{"compound": "YOH", "space_group": "F-43m", "system": "on the lattice of LaOH", "method": "r2SCAN", "mean electron mass [electron masses]": 0.69}
{"compound": "CaGaSn", "space_group": "P63/mmc", "method": "r2SCAN", "remark": "doubtful", "density of states within about 0.4 eV of the Fermi level [states/eV per atom]": 0.145}
{"compound": "MgZn2Au8", "space_group": "C2/m, monoclinic", "method": "PET-MAD-S 1.6 (machine-learned potential)", "remark": "without LO-TO splitting", "top optical phonon [cm⁻¹]": 229}
{"compound": "lead zirconate", "space_group": "Amm2, orthorhombic", "system": "shear strain of +4.5% between the [100] and [010] directions", "method": "r2SCAN", "mean electron mass [electron masses]": 0.36}
{"compound": "C4H9Cl2F3O3PSSb", "space_group": "P2_1/c, monoclinic", "method": "HSE06+D3(BJ)", "remark": "doubtful: the cell isn't fully relaxed", "theoretical band gap [eV]": 5.23}
{"compound": "C14H24Sn2", "space_group": "C2/m, monoclinic", "method": "HSE06+D3", "remark": "doubtful", "mean electron mass [electron masses]": 2.36}
{"compound": "Sr2CuO3", "space_group": "Immm", "system": "+3% biaxial strain in the (100) plane", "method": "r2SCAN", "volume [Å³ per atom]": 15.2, "expt.": "unstrained Sr2CuO3 (Immm): volume = 14.54 Å³/atom (diffraction)"}
{"compound": "ordered GeSe0.5Te0.5", "system": "2D slab, uniaxial strain ε_xx = +1.5%, x ∥ shortest lattice vector", "method": "HSE06", "remark": "doubtful", "electron affinity [eV]": 3.51}
{"compound": "ZnNi3", "space_group": "I4/mmm", "system": "on the lattice of NbNi3", "method": "TM", "net moment [μB per atom]": 0.35}
{"compound": "Ga6Rh5Mn", "space_group": "Immm, orthorhombic", "method": "r2SCAN", "energy of formation [eV per atom]": -0.57}
{"compound": "germanium dioxide", "space_group": "I4_1/amd, tetragonal", "method": "r2SCAN", "remark": "doubtful: two programs disagree under PBEsol", "energy relative to the C2/m structure [meV/atom]": -36.75}
{"compound": "ordered Hf0.25Zr0.75S0.25Te1.75", "space_group": "P3m1, trigonal", "method": "r²SCAN+D3(BJ)", "lattice constant a [Å]": 3.937, "lattice constant c [Å]": 26.60, "density [g/cm³]": 6.405, "mean distance to the nearest neighbour [Å]": 2.840, "shortest distance from Hf to its first shell of neighbours [Å]": 2.872, "longest distance from Hf to its first shell of neighbours [Å]": 2.872}
{"compound": "CrMn2Al5", "space_group": "I4/mmm", "method": "SevenNet-l3i5 (machine-learned potential)", "volume [Å³ per atom]": 13.8}
{"compound": "CrOBrCl3", "space_group": "P1, triclinic", "system": "at the lattice parameters of MoOBrCl3", "method": "HSE06", "largest spin moment on one atom [μB]": 1.408}
{"compound": "CdZn3S2Se2", "space_group": "Cmm2", "method": "PBEsol", "mean electron mass [electron masses]": 0.12}
{"compound": "Ga3BN2P2", "space_group": "P3m1, trigonal", "system": "at 3 gigapascals", "method": "r2SCAN", "density of states within about 0.2 eV of the Fermi level [states/eV per atom]": 0.071}
{"compound": "C10H10Cl2HgN6O2", "space_group": "P-1", "system": "at 1.5 GPa", "method": "HSE06+D3", "theoretical band gap [eV]": 3.47}
{"compound": "potassium hexaboride", "space_group": "Pm-3m, cubic", "method": "r2SCAN", "Poisson's ratio (Hill average)": 0.179, "longitudinal speed of sound in a polycrystal [km/s]": 11.24, "transverse speed of sound in a polycrystal [km/s]": 7.030, "elastic Debye temperature [K]": 1047}
{"compound": "MnGe2", "space_group": "P4/mmm, tetragonal", "system": "treated as non-magnetic", "method": "r2SCAN", "density of states within about 0.4 eV of the Fermi level [states/eV per atom]": 0.723, "energy relative to the ferromagnetic start [meV per Mn atom]": 317.4}
{"compound": "ZnCr", "space_group": "P4/nmm, tetragonal", "system": "AFM ↑↓↑↓", "method": "r2SCAN", "volume [Å³ per atom]": 12.7}
{"compound": "BaZrN2", "space_group": "P4/nmm", "system": "-1.5% uniaxial strain along [001]", "method": "PBEsol", "theoretical band gap [eV]": 0.90, "expt.": "unstrained BaZrN2 (P4/nmm): band gap = 1.97 eV (polycrystal, optical absorption edge)"}
{"compound": "magnesium hexafluorostannate", "space_group": "P-31c, trigonal", "method": "HSE06+BSE", "binding energy of the lowest direct exciton [eV]": 2.374, "energy of the lowest bright exciton [eV]": 5.539, "onset of strong absorption (10 per μm) [eV]": 5.409, "reflectance at 589 nm [%]": 4.088, "refractive index at 589 nm": 1.507}
{"compound": "InCd2NaS4", "space_group": "Pmm2, orthorhombic", "method": "B1WC", "remark": "doubtful: it includes the strain energy of another functional's geometry", "energy relative to the I-42m order [meV/atom]": 54.08}
{"compound": "ordered Cu2Zn0.5Cd0.5SnS4", "space_group": "C2, monoclinic", "system": "(001)-plane biaxial strain: -1%", "method": "HSEsol", "theoretical band gap [eV]": 1.30}
{"compound": "cubic double perovskite strontium aluminum tantalate", "system": "+1% [110] uniaxial strain", "method": "TPSSh", "onset of strong absorption (10 per μm) [eV]": 5.297, "reflectance at 589 nm [%]": 11.91, "refractive index at 589 nm": 2.054, "extinction coefficient at 589 nm": 0.000, "refractive index at 193 nm": 1.800, "extinction coefficient at 193 nm": 1.353}
{"compound": "NbMoTi2O8", "space_group": "C222", "method": "LAK", "remark": "doubtful: it includes the strain energy of another functional's geometry", "energy of formation [eV per atom]": -2.90}
{"compound": "Ta4TiV3Fe4", "space_group": "P2/m", "method": "HSE06", "density of states within about 0.4 eV of the Fermi level [states/eV per atom]": 0.521}
{"compound": "PtFeHf2Sb2", "space_group": "I-42d, tetragonal", "system": "(001)-plane biaxial strain: -2.4%", "method": "HSE06", "theoretical band gap [eV]": 1.73}
{"compound": "Ru3CuAl2", "space_group": "P3m1", "method": "HSE06", "energy of formation [eV per atom]": -0.14}
{"compound": "GaCo3", "space_group": "Pm-3m, cubic", "system": "(001)-plane biaxial strain: -1%", "method": "PBEsol", "volume [Å³ per atom]": 11.0}
{"compound": "SnMg4Se5", "space_group": "R-3m, rhombohedral", "method": "HSE06", "mean electron mass [electron masses]": 0.27}
{"compound": "Ni6Mn", "space_group": "R-3m, rhombohedral", "method": "MACE-MPA-0 (machine-learned potential)", "volume [Å³ per atom]": 11.0}